First-principles data

Formula, Symmetry, System, Functional, V/N [Å³/atom], lab value
Ta2O5, Pmmn, +2.25% uniaxial strain along [010], PET-OMAD-S (machine-learned potential), 13.9, unstrained Ta2O5 (Pmmm): volume = 12.73 Å³/atom (diffraction)
GaAlNSb, R3m, -, DFT-PBEsol, 18.3, -
ordered Hf0.5Zr0.5NbO4, "Pmm2, no. 25", -, PET-MAD-S 1.6 (machine-learned potential), 10.8, -
cerium dioxide (CeO2), "P42/mnm, no. 136", -, DFT-PBEsol, 15.5, CeO2 (Fm-3m): volume = 13.20 Å³/atom (diffraction)
bismuth(III) selenide (Bi2Se3), "Pnma, no. 62", +2% biaxial strain in the (100) plane, CHGNet 0.3.0+D3(BJ) (machine-learned potential), 26.6, unstrained Bi2Se3 (Pnma): volume = 28.11 Å³/atom (diffraction)
ordered In0.25Al0.75P, "Pm, no. 6", at 1 GPa, GFN1-xTB (tight binding), 22.4, -
CdMgPI, "P3m1, no. 156", +1% biaxial strain in the (0001) plane, PET-OMAD-S+D3(BJ) (machine-learned potential), 29.1, -
A15 Nb3Sb, -, -, DFT-PBEsol, 17.9, volume = 18.19 Å³/atom (diffraction)
RbMgFeF6, Imma, -, PBE+U, 15.8, -
cadmium chloride (CdCl2), "R-3m, no. 166", -0.75% uniaxial strain along [1-100], PET-OMat-S+D3(BJ) (machine-learned potential), 25.2, unstrained CdCl2 (R-3m): volume = 24.94 Å³/atom (diffraction)
cobalt monoboride (CoB), "Pnma, no. 62", -3.6% uniaxial strain along [100], SevenNet-l3i5 (machine-learned potential), 7.7, unstrained CoB (Pnma): volume = 7.86 Å³/atom (diffraction)
HfZrS4, P4/nbm, -, DFT (LDA), 19.5, -
MnCoNi2, Pmmm, -, DFT-PBE, 11.5, -
GeAs2S2Te2, "R3m, no. 160", -, rev-vdW-DF2, 23.8, -
W2HfN3, "P2/m, no. 10", at 5 GPa, DFT-PBE, 10.6, -
ordered Cr2S1.5Se1.5, "R3, no. 146", -, DFT (r2SCAN), 18.6, -
Ga7N2P5, "R3m, no. 160", -, DFT (LDA), 17.3, -
Nb2Ge3C5, "R3m, no. 160", -, revPBE, 13.6, -
Co2SrP2, "I4/mmm, no. 139", -, PET-OMat-S (machine-learned potential), 16.6, volume = 16.71 Å³/atom (diffraction)
VNbHf2O8, "Cmm2, no. 35", -, DFT-PBEsol, 11.6, -
Co3Cu, P-3m1, -0.75% biaxial strain in the (11-20) plane, DFT-PBEsol, 10.5, -
CuCoSi4, "R-3m, no. 166", +4.5% biaxial strain in the (0001) plane, BLYP, 15.5, -
3R-tungsten disulfide, "R3m, no. 160", at 3 GPa, PBE+D3(BJ), 16.6, WS2 (R3m) at ambient pressure: volume = 17.74 Å³/atom (diffraction)
α-lithium antimonide, -, -, optB88-vdW, 19.9, volume = 19.88 Å³/atom (diffraction)